First-principles data

Cr4ZrMo3N8 [Cm] was studied in PET-OMat-S (machine-learned potential), where its Voigt–Reuss–Hill shear modulus equals 176.3 GPa, its E_VRH equals 435.6 GPa, its ν (Hill average) equals 0.235, its v_L (polycrystal) equals 8.163 km/s, its S-wave velocity of the polycrystalline material equals 4.804 km/s and its Debye temperature from elastic constants equals 748.5 K.
CrAu4 [I4/m, no. 87] (AFM stacking of FM (101) layers) was studied in DFT-PBE, where its calculated density equals 16.02 g/cc and its nearest-neighbor distance averaged over all atoms equals 2.863 Å.
In2Ga3Sb5 [R3m] (+2% biaxial strain in the (0001) plane) was studied in SevenNet-l3i5 (machine-learned potential), where its strain energy equals 5.194 meV atom⁻¹ and its average in-plane stress (tensile positive) equals 1.278 GPa.
Within MACE-MPA-0 (machine-learned potential), ScInN2 [R-3m, no. 166] (+2% biaxial strain parallel to (10-10)) is found to have an atomic volume of 12.5 A^3/atom.
Within DFT-PBEsol, Al4P3As [Amm2, no. 38] is found to have an E_f of -0.54 eV atom⁻¹.
Within DFT-PBE, GaSc3AlN5 [R3m] is found to have an atomic volume of 10.6 A^3/atom.
Within DFT-PBE, CeCuZn [Imm2, no. 44] is found to have a near-Fermi-level density of states (DOS, window half-width ≈ 0.2 eV) of 2.061 states/eV per atom and a spin polarisation in the vicinity of the Fermi level of 59.16 %.
Al2PAs [Cm, no. 8] was studied in DFT-PBEsol, where its atomic volume equals 21.6 A^3/atom.
CsNa3S2 [C2/m, no. 12] (same cell size and shape as CsAg3S2) was studied in DFT-PBEsol (remark: without LO-TO splitting), where its highest Γ-point phonon frequency equals 319 cm-1.
Within DFT (r2SCAN), anatase TiO2 [I41/amd] (+0.8% biaxial strain in the (100) plane) is found to have an atomic volume of 11.6 A^3/atom. In the lab, unstrained TiO2 (I41/amd) shows a volume of 11.36 Å³/atom (diffraction).
Cs2Cd3N2S [P6/mmm] was studied in DFT (LDA), where its calculated density equals 4.173 g/cc, its nearest-neighbor distance averaged over all atoms equals 2.541 Å, its lattice parameter a equals 6.801 Å, its lattice constant c equals 6.587 Å and its average distance from the Cd site to its 2 nearest neighbors equals 1.963 Å.
GaB2N2P [P3m1, no. 156] (pressurized to 8 GPa) was studied in HSE06@PBE, where its calculated E_gap equals 1.47 eV.
Within DFT-PBE, CoPtF4 [Cmmm] (on the lattice of CoNiF4) (remark: doubtful: the run may have ended in a false, metastable or unconverged electronic or spin state) is found to have a net spin moment of 0.17 μB/atom.
Within DFT-PBEsol, a 2D slab of MoS2 is found to have a lowest optical phonon frequency at Γ (imaginary shown as negative) of 284.9 cm-1.
Within DFT-PBE, Fe3InO6 [R3, no. 146] is found to have a calculated density of 5.759 g/cc, a nearest-neighbor distance averaged over all atoms of 1.960 Å, a lattice parameter a of 5.187 Å, a lattice constant c of 14.05 Å and an average distance from the In site to its 6 nearest neighbors of 2.204 Å.
Within MACE-MPA-0 (machine-learned potential), Tl3AsO3 [R3m, no. 160] (remark: without LO-TO splitting) is found to have a highest Γ-point phonon frequency of 605 cm-1.
Within GW (G0W0@PBE), HfZrS4 [P2/m, no. 10] (+2% equibiaxial strain in (100), other strain components zero) is found to have a calculated E_gap of 1.75 eV.
Within DFT (r2SCAN), K2MgH4 [I4/mmm, no. 139] (remark: without LO-TO splitting) is found to have a highest Γ-point phonon frequency of 1186 cm-1.
Ru2GeSi [P21, no. 4] (+1.6% [001] uniaxial strain) was studied in HSE06@PBE (remark: doubtful: the k-points may have missed a band edge, or a crossing of bands), where its calculated minimum direct energy gap equals 0.451 eV. In the lab, unstrained RuSi0.5Ge0.5 (alloy, P213) shows a band gap of 0.2 eV (electrical transport).
BaCaHf2O6 [Amm2, no. 38] was studied in vdW-DF-cx, where its atomic volume equals 14.1 A^3/atom.
W4Se7Te [P3m1, no. 156] (-1.5% biaxial strain parallel to (0001)) was studied in rev-vdW-DF2, where its calculated minimum direct energy gap equals 1.251 eV.
ZrHfO4 [Cmmm] was studied in DFT-PBE (remark: doubtful), where its m_e* equals 0.89 m₀.
Within DFT-PBEsol, Sc5Ga2N7 [C2/m, no. 12] is found to have an atomic volume of 10.8 A^3/atom.
Ta2Mo2SeTe7 [Pm, no. 6] was studied in r2SCAN+rVV10, where its average distance from the Ta site to its 8 nearest neighbors equals 2.857 Å.